compound	symmetry	theory	volume at 300 K with vibrations by r2SCAN [Å³ per atom]	experiment
A15 Mo3Ge	-	r²SCAN, at 300 K with vibrations	15.12	-
HfTiN	Cmmm	r²SCAN, at 300 K with vibrations	13.92	-
Zn3V2O8	Cmce	r²SCAN, at 300 K with vibrations	11.22	-
CsDyCdTe3	Cmcm	r²SCAN+rVV10, at 300 K with vibrations	37.48	-
V3Te4	C2/m	r²SCAN, at 300 K with vibrations	24.91	volume = 22.29 Å³/atom (diffraction)
vanadium monoselenide	P63/mmc	r²SCAN, at 300 K with vibrations	18.63	volume = 16.59 Å³/atom (diffraction)
polar orthorhombic zirconia	-	r²SCAN, at 300 K with vibrations	11.51	volume = 11.28 Å³/atom (diffraction)
Sc4Se3S	R-3m	r²SCAN, at 300 K with vibrations	19.98	-
MgSiF6	R-3	r²SCAN, at 300 K with vibrations	11.56	-
ZnAl2	P-3m1	r²SCAN, at 300 K with vibrations	15.84	-
SrRh5As2	Immm	r²SCAN, at 300 K with vibrations	17.03	-
YZrFe4	F-43m	r²SCAN, at 300 K with vibrations	15.91	-
SrCu2GeSe4	Ama2	r²SCAN, at 300 K with vibrations	24.27	-
CrGeO4	I41md	r²SCAN, at 300 K with vibrations	9.46	-
Mg2CdSeS2	Cmc21	r²SCAN+rVV10, at 300 K with vibrations	24.54	-
Cu8Ge	I4/mmm	r²SCAN, at 300 K with vibrations	12.03	-
AgZn2AlTe4	I-42m	r²SCAN, at 300 K with vibrations	29.90	-
Fe5Ga3Ge2	Cmcm	r²SCAN, at 300 K with vibrations	13.97	-
ScPdZn	Cmcm	r²SCAN, at 300 K with vibrations	17.25	-
trigonal Te	P3121	r²SCAN+rVV10, at 300 K with vibrations	34.88	volume = 33.99 Å³/atom (diffraction)
Pb3GeO8	Immm	r²SCAN, at 300 K with vibrations	12.96	-
TiNb3B8	P6/mmm	r²SCAN, at 300 K with vibrations	9.15	-
K2LiAlAs2	Ibam	r²SCAN+rVV10, at 300 K with vibrations	24.96	-
Fe2MoAl	Fm-3m	r²SCAN, at 300 K with vibrations	13.12	-